GdHfOs4 in F-43m was studied in r2SCAN, where its calculated density equals 17.53 g cm⁻³, its E_compound − E_competing phases equals 138 meV atom⁻¹, its cohesive energy Ec equals 7.39 eV per atom and its density of states at the Fermi level equals 0.55 per eV per atom.

Mn2TaSn in Fm-3m was studied in r2SCAN, where its calculated density equals 10.47 g cm⁻³, its cohesive energy Ec equals 4.47 eV per atom and its density of states at the Fermi level equals 0.346 per eV per atom.

Within r2SCAN+rVV10, orthorhombic B2CaH2O5 in No. 31 is found to have a net spin moment of 0.00 μB per atom.

Within HSE06, monoclinic Al3Li3Mg4O10 in No. 12 is found to have a computed lowest direct bandgap of 7.55 eV.

CrB-type GeSr in No. 63 was studied in r2SCAN, where its average volume per atom equals 28.8 Å3/atom. Experiment gives GeSr (Cmcm) a volume of 28.46 Å³/atom (diffraction).

Within r2SCAN, KRuO3 in R-3 is found to have a maximum on-site magnetic moment of 0.52 μB and a volume magnetization μ0M of 0.16 T.

TmPt2Cd in Fm-3m was studied in PBE, where its bulk elastic modulus equals 124 GPa.

rhombohedral MoO3V in No. 148 was studied in r2SCAN+U, where its computed electronic band gap equals 1.33 eV.

Within r2SCAN+U+rVV10, orthorhombic Cl6CsNiW in No. 51 is found to have an average volume per atom of 28.9 Å3/atom.

RbSbSe in Pnma was studied in optB86b-vdW, where its average volume per atom equals 36.2 Å3/atom.

Within r2SCAN, monoclinic Mn3NaO4 in No. 7 (remark: the magnetic order is undecided) is found to have a net spin moment of 0.50 μB per atom.

Within GW (G0W0 from HSE06), tetragonal O2Rb2 in No. 136 (start: HSE06) is found to have a computed electronic band gap of 4.14 eV.

Cs2NiAuO4 in Amm2 was studied in r2SCAN+U, where its computed electronic band gap equals 1.36 eV.

Pt5InSi in P4/mmm was studied in r2SCAN, where its bulk elastic modulus equals 221 GPa.

orthorhombic Co4H in No. 72 was studied in r2SCAN, where its calculated density equals 8.57 g cm⁻³, its E_compound − E_competing phases equals 126 meV atom⁻¹, its cohesive energy Ec equals 4.12 eV per atom and its density of states at the Fermi level equals 0.69 per eV per atom.

Within r2SCAN, tetragonal F4MnZn in No. 109 is found to have a computed lowest direct bandgap of 2.38 eV.

Within r2SCAN, RbSbO3 in R-3 is found to have a calculated density of 5.10 g cm⁻³, an E_compound − E_competing phases of -57 meV atom⁻¹ and a cohesive energy Ec of 4.10 eV per atom.

rhombohedral GaI2La2 in No. 166 was studied in r2SCAN+D3, where its calculated density equals 5.39 g cm⁻³, its E_compound − E_competing phases equals 117 meV atom⁻¹ and its density of states at the Fermi level equals 0.48 per eV per atom.

tetragonal CuGe2LaMn in No. 129 was studied in r2SCAN, where its maximum on-site magnetic moment equals 3.75 μB, its volume magnetization μ0M equals 0.00 T, its magnitude of the spin polarization at the Fermi level equals 0.0 % and its energy advantage of parallel spin alignment over the best alternative arrangement equals -82 meV per magnetic atom.

Within r2SCAN+U, monoclinic Cr3F7 in No. 13 is found to have a heat of formation of -2.79 eV per atom.

cubic EuN2Ti in No. 227 was studied in r2SCAN, where its modulus of elasticity in shear equals 122 GPa and its Young modulus equals 302 GPa.

orthorhombic Al4Si3TiZr2 in No. 38 was studied in PBE, where its computed electronic band gap equals 0.00 eV.

cubic CsCuH2 in No. 227 was studied in r2SCAN, where its average volume per atom equals 16.2 Å3/atom.

tetragonal N5Sc4Y in No. 139 was studied in r2SCAN, where its net spin moment equals 0.00 μB per atom.